How well do first-principles methods describe PbI2 (P63mc)?

Lattice constant c
- measured: 13.958 Å (4-layer polytype)
- calculated, PBE+D3(BJ): 27.86 Å

Band gap
- measured: 2.54 eV (4-layer polytype, 1.5 K)
- measured: 2.56 eV (4-layer polytype, 4.2 K)
- calculated, RPBE+D3: 2.32 eV
- calculated, PBEsol+D3(BJ): 2.07 eV
- calculated, r2SCAN+rVV10: 2.54 eV
- calculated, PBE+D3(BJ): 2.19 eV
- calculated, HSE06@PBE: 2.80 eV